First-principles data

Q: What does PET-OMat-S (machine-learned potential) give for In₂LiH₆ (space group P321, trigonal)?
A: The VRH shear modulus G is 9.25 GPa, the polycrystalline Young's modulus (Hill) is 25.14 GPa, the elastic constant C11 is 36.84 GPa, the elastic constant C12 is 29.21 GPa, the elastic constant C13 is 24.25 GPa and the elastic constant C33 is 39.47 GPa.

Task: estimate the PET-OMat-S (machine-learned potential) result for Ge3N2P2 (space group P21/m).
Answer: VRH shear modulus G 44.10 GPa and polycrystalline Young's modulus (Hill) 110.8 GPa

Q: What does PET-MAD-S 1.6 (machine-learned potential) give for Mo₂W₂Ta (space group Cm, monoclinic)?
A: The VRH shear modulus G is 100.4 GPa, the polycrystalline Young's modulus (Hill) is 258.7 GPa, the Hill-averaged Poisson ratio is 0.288, the polycrystalline longitudinal sound velocity is 4.715 km/s, the transverse acoustic velocity v_T in polycrystalline form is 2.573 km/s and the elastic Debye temperature θ_D is 337.6 K.

Q: What does PET-OMAD-S (machine-learned potential) give for VBi₂PO₈ (space group I4̄, tetragonal)?
A: The VRH shear modulus G is 43.13 GPa, the polycrystalline Young's modulus (Hill) is 117.1 GPa, the elastic constant C11 is 200.3 GPa, the elastic constant C12 is 134.5 GPa, the elastic constant C13 is 97.82 GPa and the elastic constant C33 is 179.5 GPa.

Q: What does DFT-PBE give for SnCSi₂O₈ (space group C2, monoclinic)?
A: The VRH shear modulus G is 32.37 GPa and the polycrystalline Young's modulus (Hill) is 73.95 GPa.

Q: What does PET-MAD-S 1.6 (machine-learned potential) give for ordered Sn₀.₂Si₀.₈C (space group I4̄m2, tetragonal)?
A: The VRH shear modulus G is 151.7 GPa, the polycrystalline Young's modulus (Hill) is 361.1 GPa, the elastic constant C11 is 440.7 GPa, the elastic constant C12 is 22.39 GPa, the elastic constant C13 is 122.4 GPa and the elastic constant C33 is 332.7 GPa.

Q: What does MACE-MPA-0 (machine-learned potential) give for FeZnO₂ (space group P4/mmm, tetragonal)?
A: The VRH shear modulus G is 34.48 GPa, the polycrystalline Young's modulus (Hill) is 96.21 GPa, the elastic constant C11 is 220.2 GPa, the elastic constant C12 is 119.8 GPa, the elastic constant C13 is 136.8 GPa and the elastic constant C33 is 161.5 GPa.

Q: What does SevenNet-0 (machine-learned potential) give for Ca₂SO (space group P4/mmm, tetragonal)?
A: The VRH shear modulus G is 45.21 GPa, the polycrystalline Young's modulus (Hill) is 110.8 GPa, the elastic constant C11 is 129.7 GPa, the elastic constant C12 is 44.74 GPa, the elastic constant C13 is 30.06 GPa and the elastic constant C33 is 136.4 GPa.

Q: What does PET-MAD-S 1.6+D3(BJ) (machine-learned potential) give for Ga₄Tl₄SSe₇ (space group Pm, monoclinic)?
A: The VRH shear modulus G is 16.71 GPa, the polycrystalline Young's modulus (Hill) is 42.18 GPa and the Hill-averaged Poisson ratio is 0.262.

Q: What does PBE+D3(BJ) give for CdHgSeTe (space group R3m, rhombohedral) (remark: doubtful)?
A: The VRH shear modulus G is 11.28 GPa, the polycrystalline Young's modulus (Hill) is 31.14 GPa, the elastic constant C11 is 62.70 GPa, the elastic constant C12 is 37.17 GPa, the elastic constant C13 is 30.88 GPa and the elastic constant C33 is 66.79 GPa.

Q: What does DFT-PBEsol give for zinc telluride (space group P6₄22, hexagonal)?
A: The VRH shear modulus G is 29.24 GPa, the polycrystalline Young's modulus (Hill) is 74.84 GPa, the total energy per atom referenced to the zinc-blende (B3) structure is 127.5 meV atom⁻¹, the Hill-averaged Poisson ratio is 0.280 and the polycrystalline longitudinal sound velocity is 3.860 km/s.
In experiments on ZnTe (F-43m), the shear modulus is 23.5 GPa, the Young's modulus is 61.1 GPa, the Poisson's ratio is 0.3 (isotropic average of measured elastic constants) and the longitudinal speed of sound is 3.8 km/s (298 K).

Q: What does PET-OMat-S (machine-learned potential) give for TaMoGeSi3 (space group P4mm)?
A: The VRH shear modulus G is 135.9 GPa, the polycrystalline Young's modulus (Hill) is 324.9 GPa, the elastic constant C11 is 290.2 GPa, the elastic constant C12 is 145.9 GPa, the elastic constant C13 is 84.06 GPa and the elastic constant C33 is 393.5 GPa.

Task: estimate the DFT-PBE result for CdSe (space group P3221).
Answer: VRH shear modulus G 18.14 GPa, polycrystalline Young's modulus (Hill) 46.59 GPa, elastic constant C11 54.13 GPa, elastic constant C12 18.77 GPa, elastic constant C13 28.11 GPa and elastic constant C33 73.11 GPa
In experiments on CdSe (P63mc), the shear modulus is 15.3 GPa and the Young's modulus is 42 GPa.

Q: What does MACE-MPA-0 (machine-learned potential) give for AlGaAsSb (space group P3m1, trigonal)?
A: The VRH shear modulus G is 28.64 GPa, the polycrystalline Young's modulus (Hill) is 73.79 GPa, the elastic constant C11 is 97.29 GPa, the elastic constant C12 is 41.51 GPa, the elastic constant C13 is 32.05 GPa and the elastic constant C33 is 117.0 GPa.

Q: What does PET-OMat-S (machine-learned potential) give for HfW4C5 (space group R-3m)?
A: The VRH shear modulus G is 145.6 GPa, the polycrystalline Young's modulus (Hill) is 378.2 GPa, the elastic constant C11 is 464.6 GPa, the elastic constant C12 is 214.6 GPa, the elastic constant C13 is 243.0 GPa and the elastic constant C33 is 485.5 GPa.

Task: estimate the MACE-MPA-0 (machine-learned potential) result for Ni3CuAl2 (space group P-6m2).
Answer: VRH shear modulus G 62.72 GPa, polycrystalline Young's modulus (Hill) 166.2 GPa, elastic constant C11 286.5 GPa, elastic constant C12 147.3 GPa, elastic constant C13 60.72 GPa and elastic constant C33 316.6 GPa